Calculated properties

[HSE06] rhombohedral Ra2AcSbO6 in R-3: calculated bandgap energy = 5.04 eV
[r2SCAN] chalcopyrite AgInSe2 in I-42d: calculated bandgap energy = 0.38 eV; vs lab value: band gap = 1.2 eV (polycrystal, 295 K, optical transmittance)
[HSE06] orthorhombic Li6AsTeI in Cmcm: calculated bandgap energy = 2.57 eV
[HSE06] GaRh3Se5 in Pmn21: calculated bandgap energy = 0.41 eV
[DD-r2SCANH with spin-orbit coupling] Sr2ZnWO6 in C2/m: calculated bandgap energy = 5.39 eV
[r2SCAN] orthorhombic YB in Cmcm: calculated bandgap energy = 0.00 eV
[HSE06] Ba2AsH in P4/nmm: calculated bandgap energy = 1.25 eV
[HSE06] monoclinic PtTa2S6 in C2/m: calculated bandgap energy = 0.00 eV
[r2SCAN] cubic LiPt2Zn in Fm-3m: calculated bandgap energy = 0.00 eV
[r2SCAN+U] cubic NaMnF3 in Pm-3m: calculated bandgap energy = 2.73 eV
[HSE06] monoclinic Li47N11Te7 in Cm: calculated bandgap energy = 3.05 eV
[HSE06] orthorhombic TlYZrS6 in Pmmm: calculated bandgap energy = 1.03 eV